Benchmark for C7H7NO2S4 (P21/c)

Volume. Measurements give 11.97 Å³/atom (100 K, diffraction). Calculations give 12.19 Å³/atom with HSE06+D3, 11.86 Å³/atom with CHGNet 0.3.0+D3(BJ) (machine-learned potential), 12.01 Å³/atom with r2SCAN+D4, 11.81 Å³/atom with r2SCAN+D3(BJ) and 11.98 Å³/atom with rVV10.